First-principles data

When BiLaO6Sn [P2/c, No. 13] is calculated with r2SCAN+rVV10, the formation energy from the elements is -2.13 eV atom⁻¹.
When FeIn2Se6Si [C2, No. 5] is calculated with r2SCAN+rVV10, the formation energy from the elements is -0.55 eV atom⁻¹.
When CuCoF3 [P-1] is calculated with r2SCAN+U, the formation energy from the elements is -1.93 eV atom⁻¹.
We ran DFT-r2SCAN on AlCs2F6Li [Fm-3m, No. 225] and found that its formation energy from the elements is -3.38 eV atom⁻¹.
When Cu2O5Sn2 [P4_2, No. 77] is calculated with r2SCAN+rVV10, the formation energy from the elements is -1.32 eV atom⁻¹.
We ran DFT-r2SCAN on LiCa6NiMn2O12 [R32] and found that its formation energy from the elements is -2.64 eV atom⁻¹.
When O5V2 [C2/m, No. 12] is calculated with DFT-r2SCAN, the formation energy from the elements is -2.44 eV atom⁻¹. Experiment gives O5V2 (Pmmn) a formation enthalpy of -1551 kJ/mol (powder, 298 K, standard enthalpy quoted from the CRC Handbook).
We ran DFT-r2SCAN on InN5Zr3 [Pbam, No. 55] and found that its formation energy from the elements is -1.31 eV atom⁻¹.
We ran DFT-r2SCAN on Ba2CuInS4 [P2_1, No. 4] and found that its formation energy from the elements is -1.51 eV atom⁻¹.
When Cu2FeKO9V2 [Cmcm, No. 63] is calculated with r2SCAN+U, the formation energy from the elements is -1.84 eV atom⁻¹.
When GeMn2NdSi [I4mm, No. 107] is calculated with DFT-r2SCAN, the formation energy from the elements is -0.62 eV atom⁻¹.
When Ni2SiTa [P6_3mc, No. 186] is calculated with DFT-r2SCAN, the formation energy from the elements is -0.55 eV atom⁻¹.